Computed values

With PBE, we obtain for CNNbTi (space group P4/mmm) a cell volume per atom of 10.5 Å3/atom.

Calculations on Al₂CoIr (space group P4/mmm) (under uniaxial strain of +2.4% in the [100] direction, other dimensions fixed) with PBEsol yield a DOS within ~0.2 eV of E_F of 0.309 states/eV per atom, a mean Fermi velocity ⟨v_F⟩ of 4.098 10⁵ m/s, a spin polarisation near the Fermi level of 16.16 %, a largest on-site spin moment of 0.286 μB, a total energy per atom referenced to zero strain of 7.516 meV atom⁻¹ and a uniaxial stress (tension positive) of 7.944 GPa.

With PBEsol, we obtain for AlIn₂N₆Sc₃ (space group C2/m) a shortest bond length from N to its first coordination sphere of 2.131 Å and a first-shell N bond distance (max.) of 2.381 Å.

Calculations on a 2D sheet of O₆ReW with PBEsol (remark: doubtful) yield a work function φ of 6.91 eV.

With PBE, we obtain for O₆Si₂Ti (space group C222) (P2 configuration, 33% heteroatomic pairs) a cell volume per atom of 16.0 Å3/atom.

Calculations on BeSe₂Sn (space group R-3m) with PBEsol (remark: without LO-TO splitting) yield an ω_max(Γ) of 296 1/cm.

With PBE, we obtain for Al₂Ga₂O₈Sn (space group C2/m) a shortest bond length from Sn to its first coordination sphere of 2.055 Å and a first-shell Sn bond distance (max.) of 2.090 Å.

With PBE+U, we obtain for CdCr₇O₁₂ (space group Im-3) a largest on-site spin moment of 3.060 μB.

With PET-OMat-S (machine-learned potential), we obtain for HfAl (space group P4/mmm) a polycrystalline shear modulus in the Voigt-Reuss-Hill approximation of 52.44 GPa, a VRH Young's modulus of 134.8 GPa, a c11 of 178.0 GPa, a c12 of 62.99 GPa, a c13 of 74.04 GPa and a c33 of 163.2 GPa.

With PBE, we obtain for S₂Se₃Sn₈Te₃ (space group Pmm2) (remark: doubtful: the gap is so narrow that the bands may be crossed or inverted) a calculated lowest direct bandgap of 0.229 eV.

With PBEsol, we obtain for ClIn₂Sb (space group Pmn2₁) (uniaxial [010] strain of +2%) a calculated lowest direct bandgap of 0.416 eV.

With PBE, we obtain for O₉STeW (space group P3m1) (remark: doubtful) a DOS within ~0.4 eV of E_F of 0.113 states/eV per atom.

With PW91, we obtain for CsMo₂O₈V (space group P-3m1) a largest on-site spin moment of 1.573 μB.

With PBE, we obtain for AlNbO₈Si₂ (space group I-4m2) (remark: without LO-TO splitting) an ω_max(Γ) of 1013 1/cm.

With LDA (VWN), we obtain for chromium thiobromide (space group Pmmn) (uniaxial [001] strain of -0.8%) a net magnetization of 1.00 μ_B/atom. Experimentally, unstrained CrSBr (orthorhombic layered van der Waals, Pmmn) has a saturation moment per atom of 0.9167 μB (single crystal, in a saturating field, magnetization).

Calculations on a sheet of MoS2 (+1.2% biaxial strain in its plane) with LDA yield a hole conductivity effective mass (directional harmonic mean) of 2.323 mₑ, a total energy per atom referenced to zero strain of 4.607 meV atom⁻¹ and a mean in-plane stress (σ_xx + σ_yy)/2 (negative in compression) of 2.118 N/m.

Calculations on Al₃N₈V₃ (space group P-6) (+1.5% shear, axes [1-100] and [0001]) with LDA yield a total energy per atom referenced to zero strain of 0.370 meV atom⁻¹ and a shear stress component of 0.646 GPa.

Calculations on cubic barium metatitanate (+3.6% shear, axes [110] and [001]) with mBJ yield a CBM effective mass of 0.77 mₑ. As measured, unstrained BaTiO3 (P4mm) has an electron mass of 6.5 m_e.

Calculations on gadolinium copper oxide (space group I4/mmm) with WC (remark: doubtful) yield a DOS within ~0.2 eV of E_F of 0.107 states/eV per atom and a spin polarisation near the Fermi level of 8.45 %.

Calculations on Al₇Cu (space group C2/m) ((001)-plane biaxial strain: -3.6%) with PBEsol yield a DOS within ~0.2 eV of E_F of 0.361 states/eV per atom, a total energy per atom referenced to zero strain of 20.24 meV atom⁻¹ and a ⟨σ_∥⟩ (tension positive) of -5.985 GPa.

Calculations on O₉Pb₃Ti₂Zr (space group P4mm) with PBEsol (remark: doubtful: it relaxed to a cell whose proportions differ from the given one's by over 8%) yield a hole conductivity effective mass (directional harmonic mean) of 0.495 mₑ.

With HSE03, we obtain for a 2D sheet of GeSSe (remark: doubtful: the step to a band edge, which was taken from another method's bands, may not hold here) a calculated VBM–CBM gap of 0.53 eV.

With HSE06@PBE, we obtain for bismuth oxyselenide (space group I4/mmm) (uniaxial [001] strain of +3%) a calculated VBM–CBM gap of 1.28 eV.

Calculations on C₆Ta₅V (space group C2/m) with PBEsol yield an average distance from the V site to its 6 nearest neighbors of 2.172 Å.

Calculations on a 2D sheet of MoS₃Se₃W₂ (uniaxially strained in-plane by +2.4%, normal to a shortest lattice vector) with PBE (remark: doubtful) yield an E_vac − E_CBM of 3.71 eV.

With MACE-MPA-0 (machine-learned potential), we obtain for zirconium(IV) carbide (space group P6₃mc) a cell volume per atom of 15.3 Å3/atom. When ZrC (Fm-3m) is measured, the volume is 12.98 Å³/atom (298 K, diffraction).

Calculations on Pt2Al (space group P63/mmc) with r²SCAN+rVV10 yield a DOS within ~0.2 eV of E_F of 0.297 states/eV per atom.

With r²SCAN, we obtain for In₄STe₅ (space group Cm) a CBM effective mass of 0.15 mₑ.

With vdW-DF-cx, we obtain for a 2D sheet of HfSe₁₀Zr (strained +1% along both in-plane axes) a total energy per atom referenced to zero strain of 2.070 meV atom⁻¹ and a mean in-plane stress (σ_xx + σ_yy)/2 (negative in compression) of 0.815 N/m.

Calculations on BaSrTi2O6 (space group P4/mmm) (+1.5% uniaxial strain along [001]) with PBEsol yield a unit-cell parameter a of 3.927 Å, a cell length c of 7.995 Å, a mass per unit volume of 5.611 g/cm^3, an avg. NN distance r_NN of 2.129 Å, a shortest bond length from Ba to its first coordination sphere of 2.777 Å and a first-shell Ba bond distance (max.) of 2.851 Å.

With MACE-MPA-0 (machine-learned potential), we obtain for GeO₄Si (space group F-43m) a cell volume per atom of 19.2 Å3/atom.

With SevenNet-0 (machine-learned potential), we obtain for CuAu-ordered GaInSb₂ a cell volume per atom of 33.3 Å3/atom.